* Co$_2$Ga$_2$Se$_5$ (P$\bar{3}$m1), on the lattice of Mn2Ga2Se5: rVV10 electronic density of states near the Fermi level (within about 0.2 eV) 0.323 states/eV per atom, maximum atom-resolved spin moment 1.075 μB, MCA energy density (+ easy axis, − easy plane) -0.037 MJ/m³, m$_L$ (most magnetic element) 0.075 μB
* Nb$_2$SnS$_6$ (C2/m): rVV10 electronic density of states near the Fermi level (within about 0.2 eV) 0.479 states/eV per atom
* Ag$_2$BiTlSe$_4$ (C2/m): DFT (PBEsol) electronic density of states near the Fermi level (within about 0.2 eV) 0.402 states/eV per atom
* Ti3Ir2PdZnIn2 (Amm2), on the lattice of Zr3Ir2PdZnIn2: r2SCAN meta-GGA electronic density of states near the Fermi level (within about 0.2 eV) 0.705 states/eV per atom
* B2 RhAl (Pm-3m), +1.5% biaxial strain in the (001) plane: LAK electronic density of states near the Fermi level (within about 0.2 eV) 0.310 states/eV per atom, mean carrier speed at the Fermi energy 5.117 10⁵ m/s, strain-induced change in total energy 7.031 meV per atom, mean biaxial stress (tension positive) 5.425 GPa
* FeWS₂Se₂ (C2/m, monoclinic), in the unit cell of SnWS₂Se₂: rVV10 electronic density of states near the Fermi level (within about 0.2 eV) 0.835 states/eV per atom, maximum atom-resolved spin moment 2.863 μB
* Hf$_2$CS (P6$_3$/mmc), on the lattice of Hf2CSe: HSE06 hybrid DFT electronic density of states near the Fermi level (within about 0.2 eV) 0.147 states/eV per atom
* AgScPt2Ga2 (P-3m1): r2SCAN meta-GGA electronic density of states near the Fermi level (within about 0.2 eV) 0.349 states/eV per atom
* MoTaS4 (P-6m2), -1.5% uniaxial strain along [0001]: GW (G₀W₀@PBEsol) electronic density of states near the Fermi level (within about 0.2 eV) 0.358 states/eV per atom
* Ca$_2$ReO$_4$ (I4/mmm), on the lattice of Ca2MnO4: r2SCAN meta-GGA electronic density of states near the Fermi level (within about 0.2 eV) 0.218 states/eV per atom
* B2 NiMn (Pm$\bar{3}$m), +0.5% biaxial strain in the (001) plane: DFT-LDA electronic density of states near the Fermi level (within about 0.2 eV) 0.965 states/eV per atom, mean carrier speed at the Fermi energy 2.997 10⁵ m/s, spin polarization near E$_F$ -40.57 %, maximum atom-resolved spin moment 3.276 μB, MAE (positive for easy axis) 0.016 meV per atom, MCA energy density (+ easy axis, − easy plane) 0.222 MJ/m³
* ordered BiSe$_{0.2}$S$_{0.8}$ (Immm): HSE06 hybrid DFT electronic density of states near the Fermi level (within about 0.2 eV) 0.485 states/eV per atom
* Cr$_2$PdB$_2$ (Immm): HSEsol (remark: not the ground state; doubtful) electronic density of states near the Fermi level (within about 0.2 eV) 0.350 states/eV per atom
* CrB-type ScSi (Cmcm), +1% biaxial strain in the (100) plane: DFT-LDA electronic density of states near the Fermi level (within about 0.2 eV) 0.569 states/eV per atom, mean carrier speed at the Fermi energy 3.993 10⁵ m/s
* YRh$_2$GaSn (P4/nmm): r2SCAN meta-GGA electronic density of states near the Fermi level (within about 0.2 eV) 0.684 states/eV per atom
* Ru$_7$Co (Fm$\bar{3}$m): HISS electronic density of states near the Fermi level (within about 0.2 eV) 0.745 states/eV per atom
* Lu$_4$CGa$_2$ (I4/mmm): DFT-LDA electronic density of states near the Fermi level (within about 0.2 eV) 0.281 states/eV per atom
* V$_2$TeSe$_6$ (P$\bar{3}$1m), on the lattice of Sn2TeSe6: BEEF-vdW electronic density of states near the Fermi level (within about 0.2 eV) 1.111 states/eV per atom, spin polarization near E$_F$ 92.25 %, maximum atom-resolved spin moment 1.476 μB
* NbW$_2$Al$_5$ (P4/mmm): DFT (PBEsol) electronic density of states near the Fermi level (within about 0.2 eV) 0.717 states/eV per atom
* hcp Ru (P63/mmc): DFT (PBEsol) electronic density of states near the Fermi level (within about 0.2 eV) 0.791 states/eV per atom, mean carrier speed at the Fermi energy 6.590 10⁵ m/s
* V3Pt4 (I4/mmm): DFT (PBEsol) electronic density of states near the Fermi level (within about 0.2 eV) 1.032 states/eV per atom
* BaTiP$_2$ (R$\bar{3}$m), on the lattice of BaHfP2: DFT (PBEsol) electronic density of states near the Fermi level (within about 0.2 eV) 0.292 states/eV per atom, mean carrier speed at the Fermi energy 4.621 10⁵ m/s
* NiO (Fm$\bar{3}$m), -0.8% biaxial strain in the (001) plane: DFT-LDA (remark: not the ground state) electronic density of states near the Fermi level (within about 0.2 eV) 0.889 states/eV per atom, mean carrier speed at the Fermi energy 4.262 10⁵ m/s, maximum atom-resolved spin moment 0.000 μB [measured: unstrained NiO (rhombohedrally distorted rocksalt, antiferromagnetic, Fm-3m): ordered moment = 1.9 μB (for Ni, 7.7 K, neutron powder diffraction)]
* Cd3LaZr2 (P4/mmm), on the lattice of Mg3LaZr2: HSE06 hybrid DFT electronic density of states near the Fermi level (within about 0.2 eV) 0.885 states/eV per atom
* Ta$_2$TiSiC$_4$ (P3m1), -1% biaxial strain in the (10-10) plane: HSE06 hybrid DFT electronic density of states near the Fermi level (within about 0.2 eV) 0.323 states/eV per atom, strain-induced change in total energy 1.950 meV per atom, mean biaxial stress (tension positive) -3.048 GPa
* Re$_4$Fe$_2$PtPd$_3$ (P4mm), on the lattice of Re4Fe2PtNi3: DFT (PBEsol) electronic density of states near the Fermi level (within about 0.2 eV) 0.967 states/eV per atom, spin polarization near E$_F$ 6.33 %, maximum atom-resolved spin moment 1.458 μB
* LaAgInGa$_2$ (Imm2): WC electronic density of states near the Fermi level (within about 0.2 eV) 0.279 states/eV per atom
* Ni7Al (Fm-3m): OFR2 electronic density of states near the Fermi level (within about 0.2 eV) 1.192 states/eV per atom, spin polarization near E$_F$ -61.03 %, maximum atom-resolved spin moment 0.567 μB
* Zr2PdAu3 (P4mm): mBEEF electronic density of states near the Fermi level (within about 0.2 eV) 0.330 states/eV per atom
* Ni$_3$Ir$_4$ (I4/mmm): DFT (PBEsol) (remark: doubtful) electronic density of states near the Fermi level (within about 0.2 eV) 1.366 states/eV per atom
* Si$_4$CSn$_3$ (Pmm2), +2% biaxial strain in the (001) plane, other dimensions held: DFT (PBEsol) electronic density of states near the Fermi level (within about 0.2 eV) 0.209 states/eV per atom, strain-induced change in total energy 7.894 meV per atom, mean biaxial stress (tension positive) 2.956 GPa
* B19 VPt (Pmma), +3.6% uniaxial strain along [100]: DFT (PBEsol) (remark: doubtful: the average over energy may be far from the value at the Fermi level itself, and can even change the other way) electronic density of states near the Fermi level (within about 0.2 eV) 1.017 states/eV per atom